DFT results

PBE predicts that the ScGaAlN$_3$ (010) surface (Imm2, orthorhombic) (t$_{film}$ = 4.4 Å) has a calculated band gap of 1.83 eV.

optB86b-vdW predicts that the (010) surface of Mg2SnS3 (Immm) (11.0 Å film) has a calculated band gap of 1.78 eV.

HSE06@PBE predicts that the rutile GeO$_2$ (001) surface (t$_{film}$ = 4.3 Å) has a calculated band gap of 2.14 eV. Measurements on bulk GeO2 (rutile, P42/mnm) find a band gap of 4.68 eV (10 K, optical absorption).

HSE06 gives the alpha-Rh$_2$O$_3$ (0001) surface (t$_{film}$ = 4.7 Å) a calculated band gap of 0.00 eV. In the lab, bulk Rh2O3 (Rh2O3-I, corundum, R-3c) shows an optical gap of 1.22 eV (indirect, weak transition near 830 nm, reflectance).

HSEsol gives GeBiSbTe4 (R3m) a calculated band gap of 0.60 eV. Measurements on GeBiSbTe4 (trigonal, R-3m) find a band gap of 0.2 eV.

HSE06 predicts that RbCuHfN2 (P-4m2) has a calculated band gap of 1.26 eV.

PBE0@PBE gives GaAl$_2$P$_2$N (Imm2, orthorhombic) a calculated band gap of 2.23 eV.

HSE06@PBE gives a (110)-oriented slab of AlAs (~14 Å thick) a calculated band gap of 1.47 eV.

LDA gives the (100) surface of LaCu2Sn2 (P4/nmm) (6.8 Å film) a calculated band gap of 0.00 eV.

WC predicts that the La$_2$Si$_3$N$_4$O$_3$ (100) surface (P$\bar{4}$2$_1$m, tetragonal) (t$_{film}$ = 7.8 Å) has a calculated band gap of 1.72 eV.

HSE06@PBE gives ordered In$_{0.5}$Ga$_{1.5}$BP$_3$ (C2, monoclinic) a calculated band gap of 1.68 eV.

r²SCAN predicts that the (11-20) surface of MoSiC2 (P3m1) (6.2 Å film) has a calculated band gap of 0.00 eV.